Ca2Al2Se5 (P-3m1)
functional: PBEsol0
computed largest Eg near the Fermi energy: 2.350 eV
computed highest occupied to lowest unoccupied eigenvalue gap: 2.350 eV

Ca4Bi6O13 (Pm), sodium substituting for calcium, on 1 of 8 sublattice sites
functional: DD-PBE0
computed largest Eg near the Fermi energy: 1.773 eV
computed highest occupied to lowest unoccupied eigenvalue gap: 1.694 eV
total spin moment ms of the cell: 1 μ_B
maximum site-projected spin moment: 0.216 μ_B
measured: undoped Ca4Bi6O13 (Amm2): band gap 2.82 eV (powder, diffuse reflectance)

Mg3Cd4S4Se3 (P1)
functional: TASK
computed largest Eg near the Fermi energy: 3.135 eV
computed highest occupied to lowest unoccupied eigenvalue gap: 3.135 eV

wurtzite-kesterite Cu2ZnSiS4, tellurium substituting for sulfur (site 2 of 4), on 1 of 16 sublattice sites
functional: r2SCAN+D3(BJ)-ATM
computed largest Eg near the Fermi energy: 2.055 eV
computed highest occupied to lowest unoccupied eigenvalue gap: 2.055 eV
measured: undoped Cu2ZnSiS4 (wurtz-stannite, Pmn21): band gap 2.97 eV (300 K, indirect)

In4Al7GeP12 (P1), widely separated impurity pair
functional: DFT-r2SCAN
computed largest Eg near the Fermi energy: 1.162 eV
computed highest occupied to lowest unoccupied eigenvalue gap: 0.306 eV

BaCu2O2 (I4_1/amd), gold substituting for copper, on 1 of 12 sublattice sites
functional: HISS
computed largest Eg near the Fermi energy: 3.090 eV
computed highest occupied to lowest unoccupied eigenvalue gap: 3.090 eV

Cu4In3GaO8 (P2/m)
functional: DD-RSH-CAM
computed largest Eg near the Fermi energy: 2.580 eV
computed highest occupied to lowest unoccupied eigenvalue gap: 2.580 eV

CdZn7O8 (P3m1)
functional: DFT (LDA)
computed largest Eg near the Fermi energy: 0.298 eV
computed highest occupied to lowest unoccupied eigenvalue gap: 0.298 eV